Calculated properties

Q: What does PBE give for 4H-CSi (biaxial ε∥ = +3%, (0001) plane)?
A: The unit-cell parameter a is 3.187 Å, the lattice parameter c is 10.08 Å, the theoretical density is 3.006 g/cm³, the average nearest-neighbor distance ⟨dNN⟩ is 1.907 Å, the shortest center-to-vertex distance in the Si coordination polyhedron is 1.903 Å and the maximum distance from Si to its first-shell neighbors is 1.941 Å.
Experiment gives unstrained CSi (4H, P63mc) a = 3.073, c = 10.115 Å and a density of 3.22 g/cm³ (298 K, from lattice parameters).

Task: estimate the PBE+D3(BJ) result for ordered SnPtS3.5Se0.5 (P3m1) ((0001) biaxial strain, ε∥ = -2.25%, ε⊥ = 0).
Answer: mh* (harmonic average over directions) 1.238 m₀, strain-induced change in total energy 14.40 meV per atom and average in-plane stress (tensile positive) -5.187 GPa

Q: What does GW (G0W0 from PBE) give for Cl2NbS2 (C2/m) (-2.4% uniaxial strain parallel to [100])?
A: The theoretical Eg^dir is 2.555 eV.

Q: What does SevenNet-l3i5 (machine-learned potential) give for AlLi3 (I4/mmm)?
A: The volume per atom is 16.8 Å3/atom.

Task: estimate the PBE result for AgF2Li (R-3m) (uniaxial [1-100] strain of -3%, laterally clamped).
Answer: minimum optical phonon frequency ω_min at the Γ point (imaginary modes negative) 85.42 cm-1, mean clamped-ion dielectric constant 3.929 and long-wavelength refractive index n∞ averaged over polarisation directions 1.982

Task: estimate the SevenNet-l3i5 (machine-learned potential) result for C2SiTi (P3m1).
Answer: G_VRH 45.50 GPa, Young's modulus (Voigt–Reuss–Hill average) 124.5 GPa, elastic tensor component C11 281.1 GPa, elastic tensor component C12 113.3 GPa, elastic tensor component C13 102.1 GPa and elastic tensor component C33 227.6 GPa

Task: estimate the r2SCAN result for ordered Sn1.5Si0.5C (Cm).
Answer: ΔHf 0.65 eV atom⁻¹

Q: What does MACE-MPA-0 (machine-learned potential) give for Ta3Nb3CN5 (Cm) (+1.6% biaxial strain in the (001) plane, other dimensions held)?
A: The strain-induced change in total energy is 12.87 meV per atom and the average in-plane stress (tensile positive) is 11.39 GPa.

Q: What does PET-OMat-S (machine-learned potential) give for ordered Mg0.25Cd0.25Zn0.5O (Cm) (+3% uniaxial strain parallel to [010])?
A: The strain-induced change in total energy is 3.468 meV per atom and the σ (uniaxial, tension positive) is 2.725 GPa.

Task: estimate the PBEsol result for w-BN (P63mc).
Answer: minimum optical phonon frequency ω_min at the Γ point (imaginary modes negative) 469.6 cm-1, mean clamped-ion dielectric constant 4.577, long-wavelength refractive index n∞ averaged over polarisation directions 2.139 and double refraction (ne − no) 0.037
Experimentally, BN (F-43m) has an electronic permittivity of 4.46. Experimentally, BN (hexagonal layered (hBN), P63/mmc) has a size of the birefringence of 0.9 (single crystal, at 250 nm, optically negative, imaging spectroscopic ellipsometry). Experimentally, BN (zincblende, F-43m) has a refractive index of 2.1.

Task: estimate the r2SCAN result for ordered Sn0.125Si0.875C (P3m1) ((0001) biaxial strain, ε∥ = +1.6%, ε⊥ = 0).
Answer: average nearest-neighbor distance ⟨dNN⟩ 1.904 Å, shortest center-to-vertex distance in the C coordination polyhedron 1.854 Å and maximum distance from C to its first-shell neighbors 2.056 Å

Task: estimate the PW91 result for AlN3Sc2 (Immm).
Answer: theoretical Eg^dir 1.645 eV